DFT results

With HSE06, we obtain for LiCaBr3 (P2_1/m, No. 11) a calculated VBM–CBM gap of 5.97 eV.
Calculations on N-Nb2O5 (C2/m, No. 12) with HSE06 yield a calculated VBM–CBM gap of 3.04 eV. When Nb2O5 (amorphous) is measured, the band gap is 3.4 eV.
Calculations on β-B2O3 (Cmc2_1, No. 36) with an optimally tuned hybrid yield a calculated VBM–CBM gap of 12.68 eV. As measured, B2O3 (phase not stated) has a band gap of 9.0 eV.
Calculations on CaSiO3 (P2_1/c, No. 14) with DD-r²SCANH yield a calculated VBM–CBM gap of 8.76 eV.
With HSE06, we obtain for TaTe3 (Cmcm, No. 63) a calculated VBM–CBM gap of 0.00 eV.
Calculations on Mg3CdSe4 (P-43m, No. 215) with DD-r²SCANH with spin-orbit coupling yield a calculated VBM–CBM gap of 3.69 eV.
With HSE06, we obtain for double perovskite Sr2CdTeO6 a calculated VBM–CBM gap of 3.53 eV. As measured, Sr2CdTeO6 (P21/c) has a band gap of 3.8 eV (powder, diffuse reflectance).
Calculations on AgCdInS3 (Cm) with r²SCAN yield a calculated VBM–CBM gap of 0.58 eV.
Calculations on Ga4SiS4 (Pa-3, No. 205) with r²SCAN yield a calculated VBM–CBM gap of 2.59 eV.
With r²SCAN+rVV10, we obtain for NaIn3As2Se2 (P-4m2, No. 115) a calculated VBM–CBM gap of 0.69 eV.
Calculations on AgGePS (Pca2_1, No. 29) with r²SCAN yield a calculated VBM–CBM gap of 1.11 eV.
With r²SCANh, we obtain for In7Ga24VN32 (P-43m, No. 215) a calculated VBM–CBM gap of 0.93 eV.
Calculations on Mg2SeS (R-3m, No. 166) with an optimally tuned hybrid with spin-orbit coupling yield a calculated VBM–CBM gap of 3.50 eV.
Calculations on Pd7Cd4Ga6 (Im-3m, No. 229) with HSE06 yield a calculated VBM–CBM gap of 0.00 eV.
Calculations on Cu8Hg4PdGe3Te8S8 (Imm2, No. 44) with HSE06 yield a calculated VBM–CBM gap of 0.00 eV.
With G0W0 with spin-orbit coupling, we obtain for Cd5Te4S (P3m1, No. 156) a calculated VBM–CBM gap of 0.98 eV.
With HSE06, we obtain for Mg2P2Se6 (C2/m, No. 12) a calculated VBM–CBM gap of 2.89 eV.
With HSE06, we obtain for LiTiNbO5 (Pnma, No. 62) a calculated VBM–CBM gap of 4.37 eV.
With r²SCAN+rVV10, we obtain for ZnTi6N4 (Cmcm, No. 63) a calculated VBM–CBM gap of 0.00 eV.
Calculations on Li4Hf3S8 (R-3m, No. 166) with r²SCAN+rVV10 yield a calculated VBM–CBM gap of 1.02 eV.
With HSE06, we obtain for Nb2O3 (C2/c) a calculated VBM–CBM gap of 0.00 eV.
With HSE06 with spin-orbit coupling, we obtain for CaLaAlO4 (I4mm, No. 107) a calculated VBM–CBM gap of 4.49 eV.
With HSE06, we obtain for BiCuTe2 (Pnma, No. 62) a calculated VBM–CBM gap of 0.73 eV.
Calculations on Eu5Rh2 (C2/c) with r²SCAN+rVV10 yield a calculated VBM–CBM gap of 0.00 eV.
With r²SCAN, we obtain for BaY4O6 (Cmcm) a calculated VBM–CBM gap of 0.00 eV.
Calculations on monoclinic Ag2CO3 with HSE06 yield a calculated VBM–CBM gap of 2.06 eV. As measured, it has a band gap of 2.5 eV (monoclinic).
Calculations on Cu2InBS4 (I-4, No. 82) with DD-r²SCANH with spin-orbit coupling yield a calculated VBM–CBM gap of 2.51 eV.
With HSE06, we obtain for Bi6O8S (R-3) a calculated VBM–CBM gap of 2.90 eV.
With r²SCAN, we obtain for tetragonal BaMoO4 a calculated VBM–CBM gap of 4.51 eV. In the lab, BaMoO4 (I41/a) shows an optical gap of 4.5 eV (scheelite, powder, ball-milled 5 h at 500 rpm, crystallite size 24 nm, UV-Vis absorption).
With r²SCAN0, we obtain for Bi8CuAl7(BO3)16 (P1, No. 1) a calculated VBM–CBM gap of 3.40 eV.
With GW (G₀W₀@r²SCAN), we obtain for Ca2Ni3O8 (C2/m) (start: r²SCAN) a calculated VBM–CBM gap of 2.00 eV.
Calculations on Sr2Mg(AsO4)2 (P2_1/c, No. 14) with HSE06 yield a calculated VBM–CBM gap of 5.58 eV.